HSEsol gives BaMn2As2 (space group I4/mmm) a Debye temperature (ΘD) of 270 K. In the lab, it shows a Debye temperature of 246 K (tetragonal ThCr2Si2-type, calorimetric, low-temperature heat capacity).